{"formula": "Ga₃Al₃N₅As", "sg": "P3m1", "case": "neutral F interstitial defect (Fᵢ), 48-atom cell", "xc": "MVS", "DOS within ~0.4 eV of EF [states/eV per atom]": 0.055}
{"formula": "MgLa14Bi", "sg": "P4/mmm", "xc": "PBEsol", "DOS within ~0.4 eV of EF [states/eV per atom]": 1.358}
{"formula": "Au₅Sn intermetallic", "sg": "R32", "case": "Hf at the Au position (Hf(Au)) (next to 10 Au and 2 Sn), 1 in 20", "xc": "HSE06", "DOS within ~0.4 eV of EF [states/eV per atom]": 0.283}
{"formula": "TiCu₉In₂ intermetallic", "sg": "C2/m", "case": "neutral Ti on the In site (Ti(In)), 36-atom cell", "xc": "HSE06", "DOS within ~0.4 eV of EF [states/eV per atom]": 0.424}
{"formula": "BaTeSe₂", "sg": "P4mm", "case": "K at the Ba position (K(Ba)), 1 in 8", "xc": "HSE06", "DOS within ~0.4 eV of EF [states/eV per atom]": 0.196}
{"formula": "TaNbMo2P4", "sg": "P3m1", "xc": "PBEsol+SOC", "DOS within ~0.4 eV of EF [states/eV per atom]": 0.411}
{"formula": "Zr₂PdNiCu₂Ga₂", "sg": "P-4m2", "case": "neutral Cu-site vacancy (V(Cu)) (8-fold site), 32-atom cell", "xc": "r2SCAN", "DOS within ~0.4 eV of EF [states/eV per atom]": 0.434}
{"formula": "rock salt indium monophosphide", "sg": "Fm-3m", "case": "Fe at the In position (Fe(In)), 25% Fe", "xc": "WC", "DOS within ~0.4 eV of EF [states/eV per atom]": 0.691, "spin polarisation near the Fermi level [%]": -31.66, "net spin magnetization integrated over the cell [Bohr magnetons]": 2.706, "maximum local spin moment [Bohr magnetons]": 2.445}
{"formula": "TiFe₂Ir intermetallic", "sg": "F-43m", "case": "Ag at the Ir position (Ag(Ir)), 1 in 8", "xc": "r2SCAN", "remark": "doubtful", "DOS within ~0.4 eV of EF [states/eV per atom]": 0.477, "spin polarisation near the Fermi level [%]": -16.33, "net spin magnetization integrated over the cell [Bohr magnetons]": 38.38, "maximum local spin moment [Bohr magnetons]": 3.150}
{"formula": "Ca₃Ru₄Ga₄ intermetallic", "sg": "I-43m", "case": "neutral Ca-site vacancy (V(Ca)), 33-atom cell", "xc": "HSE06", "DOS within ~0.4 eV of EF [states/eV per atom]": 0.497}
{"formula": "nickel trialuminide (NiAl₃)", "sg": "Pmmm", "case": "Zn at the Ni position (Zn(Ni)), 1 in 8", "xc": "r2SCAN", "DOS within ~0.4 eV of EF [states/eV per atom]": 0.368}
{"formula": "TaW₃S₄Se₄", "sg": "Pmm2", "xc": "GFN1-xTB (tight binding)", "DOS within ~0.4 eV of EF [states/eV per atom]": 0.363}
{"formula": "VCu5Al2", "sg": "Pmmm", "case": "neutral Cu vacancy (next to 4 Al, 2 Cu and 2 V), 32-atom cell", "xc": "r2SCAN+rVV10", "DOS within ~0.4 eV of EF [states/eV per atom]": 0.326, "net spin magnetization integrated over the cell [Bohr magnetons]": 0.000, "maximum local spin moment [Bohr magnetons]": 2.123}
{"formula": "Sc9Hf6As2N10", "sg": "Cm", "case": "close pair", "xc": "r2SCAN+SOC", "DOS within ~0.4 eV of EF [states/eV per atom]": 0.320}
{"formula": "La₄NP₂Bi", "sg": "Cmcm", "case": "neutral La-site vacancy (V(La)) (next to 2 N), 32-atom cell", "xc": "PBEsol", "remark": "doubtful: it relaxed to a cell whose proportions differ from the given one's by over 8%", "DOS within ~0.4 eV of EF [states/eV per atom]": 0.274}
{"formula": "uranium arsenide U₃As₄", "sg": "I-43d", "measured": "ordered moment = 1.82 μB (for U, by neutron diffraction)", "xc": "mBEEF", "DOS within ~0.4 eV of EF [states/eV per atom]": 1.683, "spin polarisation near the Fermi level [%]": 93.83, "maximum local spin moment [Bohr magnetons]": 2.009}
{"formula": "La₃AuAl₃ intermetallic", "sg": "C2/m", "case": "neutral La-site vacancy (V(La)) (next to 6 Al, 2 Au and 3 La), 42-atom cell", "xc": "r2SCAN", "DOS within ~0.4 eV of EF [states/eV per atom]": 0.631}
{"formula": "Sc₂Zn₂Sn intermetallic", "sg": "P4/mbm", "xc": "HSE12s", "DOS within ~0.4 eV of EF [states/eV per atom]": 0.361}
{"formula": "lanthanum copper oxide La₂Cu₂O₅", "sg": "C2/m", "xc": "N12", "DOS within ~0.4 eV of EF [states/eV per atom]": 0.237}
{"formula": "Zr3Ge2", "sg": "P4/mbm", "xc": "HSE06", "DOS within ~0.4 eV of EF [states/eV per atom]": 0.581}
{"formula": "zirconium nickel silicide ZrNi₂Si₂", "sg": "I4/mmm", "case": "Ag at the Zr position (Ag(Zr)), 1 in 5", "xc": "optPBE-vdW", "DOS within ~0.4 eV of EF [states/eV per atom]": 0.578}
{"formula": "Ca₂NiZn₇ intermetallic", "sg": "P-4m2", "xc": "r2SCAN+rVV10", "remark": "doubtful", "DOS within ~0.4 eV of EF [states/eV per atom]": 0.428}
{"formula": "TiS2", "sg": "P-3m1", "case": "Mg substituting for Ti, 1 in 9", "xc": "GFN1-xTB (tight binding)", "remark": "doubtful: it relaxed to a cell whose proportions differ from the given one's by over 8%", "DOS within ~0.4 eV of EF [states/eV per atom]": 0.533}
{"formula": "Sc3VRu4", "sg": "P4/mmm", "case": "Hf substituting for Sc (14-fold site), 1 in 12", "xc": "HSE06", "DOS within ~0.4 eV of EF [states/eV per atom]": 0.320}